Computed values

According to LDA, 1T-vanadium(II) chloride has a V spin magnetic moment ms of 1.84 Bohr magnetons.

At the PBEsol level, K2ZnSn2Se6 [P4/ncc] shows a calculated smallest direct gap of 1.52 eV.

As measured, V5Ge3 (P63/mcm) has a volume of 14.23 Å³/atom (diffraction). According to PBEsol, the vanadium germanide V₅Ge₃ [I4/mcm, tetragonal] has an average volume per atom of 13.4 Å^3/atom.

At the r2SCANh level, Sr2CdGe2OS6 [P-421m] shows a formation energy per atom of -1.44 eV per atom.

At the vdW-DF2 level, Sr₃Cu₂Sc₂O₅S₂ [I4/mmm, tetragonal] shows a formation energy per atom of -2.68 eV per atom.

Experimentally, ZnS (F-43m) has an electronic permittivity of 5.07 (zincblende). According to r2SCAN with independent particles and r2SCAN's gap, cubic zinc sulphide (on the r2SCAN structure) has an ion-clamped dielectric constant of 5.63.

According to r2SCAN+D4, neodymium gallate (NdGaO₃) [Pnma, orthorhombic] (remark: the highest of several in any direction) has a longitudinal-optical (LO) phonon frequency at the Brillouin zone center of 657 1/cm.

When BaIrO3 (Pm-3m) is measured, the volume is 13.79 Å³/atom (diffraction). According to HSE06, cubic perovskite barium iridate has an average volume per atom of 12.9 Å^3/atom.

When Cu2MnAl (Fm-3m) is measured, a = 5.949 Å (L21, 298 K). According to revTPSS, Cu2MnAl Heusler alloy [Fm-3m] has an a of 5.854 angstrom.

Experimentally, EuO (Fm-3m) has a band gap of 1.12 eV. According to HSE06, EuO [Fm-3m] has a calculated smallest direct gap of 0.35 eV.

Measurements on EuF3 (Pnma) find a = 6.623, b = 7.018, c = 4.396 Å (293 K, X-ray diffraction, on the paper's own axes). According to revPBE, orthorhombic europium(III) fluoride (remark: it relaxed far from the starting structure) has an a of 6.401 angstrom, a unit cell dimension b of 7.149 angstrom and a c of 5.134 angstrom.

According to PBE+D3, delafossite copper gallium oxide [R3̄m, rhombohedral] (remark: the highest of several in any direction) has a longitudinal-optical (LO) phonon frequency at the Brillouin zone center of 727 1/cm.